| Formula | Symmetry | Case | Theory | Remark | Result | experimental value |
|---|---|---|---|---|---|---|
| Ga2 Pb1 Te4 | Cccm, #66 | - | r²SCAN | - | hole mass (harmonic mean over directions) 0.455 m_e | - |
| Al3 As6 Ga1 In3 Sb1 | Cm, #8 | - | HSE06 | - | hole mass (harmonic mean over directions) 0.312 m_e; energy of mixing from In3Ga4SbAs6 and In3Al4SbAs6 in the Cm structure -2.747 meV/atom | - |
| Fe3 Ga1 N1 | Pm3̄m, #221 | - | HSEsol | doubtful | calculated smallest direct gap 0.709 eV | - |
| Al1 Hg1 I1 Te1 | P3m1, #156 | - | HSE06 | - | lattice constant a 4.153 Å; lattice constant c 10.69 Å; density 5.012 g/cm³; mean distance to the nearest neighbour 2.939 Å | - |
| ruthenium dinitride (RuN₂) | Pnnm, #58 | +4.5% uniaxial strain along [001], other dimensions held | r²SCAN | doubtful: the average over energy may be far from the value at the Fermi level itself, and can even change the other way | density of states within about 0.2 eV of the Fermi level 0.405 states/eV per atom | - |
| W2CuPd3 | Pmm2 | - | LDA | doubtful: it includes the strain energy of another functional's geometry | energy of formation 0.0 eV/atom | - |
| I6 V1 Zr1 | P3̄1m, #162 | at 4 GPa | r2SCAN+D3(BJ) | not the ground state; without LO-TO splitting | top optical phonon 233 cm-1 | - |
| Ba3 S8 Sn2 Sr1 | C2, #5 | - | BEEF-vdW | - | energy of formation -1.6 eV/atom | - |
| B8 In1 Ta3 | P6/mmm, #191 | - | PBEsol | - | energy of formation -0.5 eV/atom | - |
| Cu2 S2 Sn1 Te2 Zn1 | Fmm2, #42 | at 8 GPa | LDA | without LO-TO splitting | top optical phonon 355 cm-1 | - |
| Bi1 Ca1 Cd1 | I4/mmm, #139 | - | HSE12+SOC | - | volume 29 Å³/atom | - |
| Al1 C1 Hf2 | R3m, #160 | on the lattice of Hf2GaC | r2SCAN+SOC | - | density of states within about 0.2 eV of the Fermi level 0.255 states/eV per atom; mean Fermi velocity 6.006 10⁵ m/s | - |
| sodium bismuth fluoride (NaBiF₄) | I4₁/amd, #141 | on the lattice of AgBiF4 | r²SCAN | without LO-TO splitting | top optical phonon 418 cm-1 | - |
| Ag1 Ba1 Sn3 | I4mm, #107 | on the lattice of BaCuSn3 | r²SCAN | - | mean distance to the nearest neighbour 2.903 Å; mean distance from the Ag site to its 5 nearest neighbours 2.739 Å | - |
| Cu1 Pt1 W2 | P4/mmm, #123 | - | MS2 | doubtful: it includes the strain energy of another functional's geometry | energy of formation 0.1 eV/atom | - |
| chalcopyrite CdGeP2 | I-42d | -0.5% biaxial strain in the (001) plane | PET-OMat-S (machine-learned potential) | - | volume 23 Å³/atom | unstrained CdGeP2 (I-42d): volume = 22.15 Å³/atom (diffraction) |
| C1 Ga1 Ti2 | R3m, #160 | - | PET-MAD-S 1.6 (machine-learned potential) | - | energy of formation -0.9 eV/atom | - |
| Al2 Pb1 S4 | I422, #97 | - | AFQMC | - | cohesive energy 4.352 eV/atom | - |
| kotulskite (palladium monotelluride) | - | - | PBEsol+DMFT | - | largest lasting moment of a d shell in the paramagnet 0.032 μB; largest instantaneous moment of a d shell 0.747 μB; mass enhancement of the quasiparticles 1.032 | - |
| B2 cobalt aluminide | Pm3̄m, #221 | - | HSE06 | without LO-TO splitting | top optical phonon 341 cm-1 | - |
| Cd1 F6 Si1 | R3̄, #148 | +2% biaxial strain in the (10-10) plane | HSE06 | - | calculated band gap 7.4 eV | - |
| Br2 Cl2 Cs1 Ge1 Rb1 | I4mm, #107 | - | r²SCAN | - | energy of formation -1.6 eV/atom | - |
| Ga1 Sc3 Zn2 | P3̄m1, #164 | - | PET-OMat-S (machine-learned potential) | - | shear modulus (Hill average) 40.36 GPa; Young's modulus (Hill average) 102.8 GPa; elastic constant C11 153.2 GPa; elastic constant C12 46.66 GPa; elastic constant C13 28.13 GPa; elastic constant C33 169.6 GPa | - |
| Cl6 Cs1 Mo1 Na1 | P312, #149 | - | PBEsol | without LO-TO splitting | top optical phonon 326 cm-1 | - |
| Hg1 Mg2 Sn1 | Fm3̄m, #225 | - | PET-MAD-S 1.6 (machine-learned potential) | - | bulk modulus 50 GPa | - |
| Ta3Mo5 | Cmmm | - | PET-MAD-S 1.6 (machine-learned potential) | - | energy of formation -0.2 eV/atom | - |
| Ge1 S3 Sn1 | R3̄, #148 | - | LDA | - | volume 21 Å³/atom | Ge1 S3 Sn1 (P21/c): volume = 24.47 Å³/atom (diffraction) |
| At3 Ca5 P3 Sr1 | Cm, #8 | at 6 GPa | r²SCAN | - | lowest optical phonon at the zone centre (negative if imaginary) 64.23 cm⁻¹; mean electronic relative permittivity 6.167; long-wavelength refractive index (mean over directions) 2.483 | - |
| Ga1 Pd1 Zr1 | Cm, #8 | - | SG4 | - | density of states within about 0.4 eV of the Fermi level 0.697 states/eV per atom | - |
| Sn2 Te3 | P3̄m1, #164 | - | HSE06 | doubtful: it includes the strain energy of another functional's geometry | energy of formation -0.2 eV/atom | - |
| MnCo3Ga4 | P4/mmm | - | SCAN+rVV10 | - | net moment 0.6 μB/atom | - |
| CaTaGe | P4/nmm | - | PBEsol | - | bulk modulus 69 GPa | - |